Formula & Space group & System & lab value & Method & Remark & Calculated band gap [eV] \\
\hline
ZrNF & R3̄m & - & - & HSE06 & - & 3.41 \\
C₁₆H₁₂N₂ClF & P1̄ & - & - & HSE06+D3 & - & 2.72 \\
CaGa₂GeN₄ & I4̄2m & - & - & HSE06 & - & 2.83 \\
CaAl₂O₄ & P2₁/m & - & - & HSE06 & - & 6.91 \\
enargite-type Cu₃PS₄ & - & - & - & HSE06 & - & 2.25 \\
Cs₂Pd₂RhSe₄ & Fmmm & - & - & HSE06 & - & 1.53 \\
Gd₃SbO₇ & Cmcm & - & - & HSE06 & - & 4.63 \\
Rb₂S₂ & P6̄2m & - & - & HSE06 & - & 2.65 \\
K₂ZnTe₂ & Ibam & - & band gap = 3.0 eV (powder, optical) & HSE06 & - & 2.89 \\
SrCoRuO₅ & C2/c & - & - & HSE06 & - & 1.60 \\
Mo₂Mn₃Si & P6₃/mmc & - & - & r2SCAN & - & 0.00 \\
Sr₂IrO₅ & Pnma & - & - & HSE06 & - & 1.94 \\
Mg₂HgTe₂Se & Cmc2₁ & - & - & G0W0 with spin-orbit coupling & - & 2.43 \\
As & Pm-3m & no spin & As (grey amorphous): band gap = 1.2 eV (300 K) & r2SCAN & - & 0.00 \\
Mn₈Co & I4/mmm & - & - & r2SCAN & - & 0.00 \\
LiPr₂OsO₆ & P2₁/c & - & - & HSE06 & 4f levels left out & 2.42 \\